We ran LDA on AlGaAsSb (P3m1) (+1.6% uniaxial strain parallel to [0001]) and found that its atomic volume is 25.3 Å3/atom.
We ran r²SCAN on FeVO3 (R3c) and found that its atomic volume is 10.0 Å3/atom.
We ran RPBE on intermetallic NiCu (Fdd2) (remark: doubtful) and found that its N(E) within ~0.4 eV of E_F is 1.049 states/eV per atom and its near-E_F spin polarization is -39.52 %.
When zirconium lead germanide (ZrPb4Ge5) (I-4) is calculated with PET-OMat-S (machine-learned potential), the formation energy is 0.30 eV/atom.
When calcite-type ScBO3 is calculated with GGA-PBEsol, the static dielectric constant ε_0 is 14.4.
We ran MACE-MPA-0+D3(BJ) (machine-learned potential) on In2SiGeO7 (Cm) and found that its G_VRH is 51.48 GPa, its VRH-averaged elastic modulus E is 136.0 GPa, its ν (Hill average) is 0.321, its polycrystalline P-wave velocity is 6.100 km/s, its polycrystalline transverse sound velocity is 3.130 km/s and its θ_D from elastic constants is 447.3 K.
We ran HSE on a 2D sheet of gallium telluride (GaTe) and found that its VBM depth below vacuum is 5.74 eV.
We ran GGA-PBE on ordered In0.25Al0.75As (P-43m) (+1.5% uniaxial strain parallel to [001]) and found that its lowest zone-center optical phonon frequency (negative if imaginary) is 68.93 cm^-1.
When lithium tantalum niobium oxide (Li2TaNbO6) (Amm2) (biaxially strained by +1.5% in the (100) plane, cell otherwise fixed) is calculated with GGA-PBEsol, the mean nearest-neighbour distance is 1.906 Å, the shortest Nb–neighbor distance in the first coordination shell is 1.781 Å and the maximum distance from Nb to its first-shell neighbors is 1.980 Å.
We ran PET-MAD-S 1.6 (machine-learned potential) on B2 CoGa (Pm-3m) (+1.6% uniaxial strain along [111], other dimensions held) (remark: without LO-TO splitting) and found that its highest Γ-point phonon frequency is 243 cm^-1.
We ran GFN1-xTB (tight binding) on Ge2Si (P3m1) ((0001) plane strained biaxially by +4.5%) and found that its elastic strain energy is 38.88 meV/atom and its direction-averaged in-plane stress σ_ip (positive for tension) is 5.249 GPa.
When barium manganese tantalum oxide (Ba4MnTaO8) (Cmmm) is calculated with PBE+U, the formation energy is -3.10 eV/atom.
When ordered Mo0.5W0.5S2 (P-6m2) ((0001) plane strained biaxially by -2%) is calculated with PET-MAD-S 1.6+D3(BJ) (machine-learned potential), the atomic volume is 17.3 Å3/atom.
We ran r²SCAN on α-HgS and found that its hole effective mass (harmonic mean over directions) is 1.041 m_e.
We ran r²SCAN on SrAs2O6 (P-31m) (lattice fixed to that of CaAs2O6) and found that its conduction-band effective mass is 0.48 m_e.
When InAlP2 (P3m1) (+1% biaxial strain in the (11-20) plane) is calculated with GGA-PBEsol, the lowest zone-center optical phonon frequency (negative if imaginary) is 74.30 cm^-1, the ⟨ε_∞⟩ is 9.444 and the n_∞ (orientational average) is 3.073. In the lab, InAlP2 (alloy, F-43m) shows a refractive index of 2.9251 (film, at 1735.21 nm, spectroscopic ellipsometry at 1.735 µm).
We ran HSE on a sheet of InSbSe2Te (remark: doubtful) and found that its CBM depth below vacuum is 4.87 eV.
When PdIn3 (P63/mmc) is calculated with GGA-PBE (remark: doubtful), the N(E) within ~0.2 eV of E_F is 0.456 states/eV per atom.
When copper tantalum niobium telluride (Cu6TaNbTe8) (P-42m) ((110) plane strained biaxially by -0.8%) is calculated with GGA-PBEsol, the unit-cell edge length a is 5.850 Å, the cell parameter along the c axis is 11.62 Å, the mass per unit volume is 6.996 g cm⁻³, the mean nearest-neighbour distance is 2.577 Å, the shortest Nb–neighbor distance in the first coordination shell is 2.643 Å and the maximum distance from Nb to its first-shell neighbors is 2.925 Å.
When zinc-blende GaN (F-43m) ((001) plane strained biaxially by -2.4%) is calculated with LDA, the elastic strain energy is 11.32 meV/atom and the direction-averaged in-plane stress σ_ip (positive for tension) is -7.029 GPa.
We ran PW91 on cubic LaCoO3 (Pm-3m) (remark: doubtful) and found that its largest atomic spin magnetic moment is 1.403 Bohr magnetons.
We ran PW91 on hcp Al (P63/mmc) (remark: doubtful: it includes the strain energy of another functional's geometry) and found that its total energy with respect to the face-centered cubic phase is 33.59 meV/atom.
We ran PET-OMAD-S (machine-learned potential) on thortveitite-type In2Si2O7 and found that its atomic volume is 12.1 Å3/atom. When it is measured, the volume is 11.89 Å³/atom (300 K, diffraction).
When HfW2N3 (P2/m) is calculated with r²SCAN, the N(E) within ~0.4 eV of E_F is 0.518 states/eV per atom.